Crystal & Symmetry & measured & Theory & Remark & Result \\
\hline
ilmenite magnesium titanate & - & bulk modulus = 161 GPa (single crystal, high-pressure single-crystal X-ray diffraction) & PET-OMat, Reuss's bound at 300 K, on a structure that the potential relaxed and DFT didn't & - & bulk modulus K 149 GPa \\
Co$_2$Na$_7$O$_6$ & C2/c, No. 15 & volume = 14.47 Å³/atom (diffraction) & BLYP & - & atomic volume 15 Å³/atom \\
2H graphite (carbon) & - & a = 2.456, c = 6.706 Å (graphite) & PBE0 & it relaxed far from the starting structure & cell parameter a 2.449 Å; lattice constant c 8.318 Å \\
ZrSe$_3$ (zirconium triselenide) & P2$_1$/m, No. 11 & - & RPBE & - & static ε$_r$ 11 \\
perovskite potassium copper fluoride & I4/mcm, No. 140 & - & BEEF-vdW & - & formation enthalpy -2.2 eV atom⁻¹ \\
La2Ti2O7 & P21 & volume = 12.65 Å³/atom (diffraction) & PBEsol & - & atomic volume 12 Å³/atom \\
Tl$_2$Te$_3$ (dithallium tritelluride) & Cc, No. 9 & volume = 32.91 Å³/atom (diffraction) & HSEsol & - & atomic volume 34 Å³/atom \\
MgAgAs-type PdErSb & - & - & HSEsol & - & bulk modulus K 107 GPa \\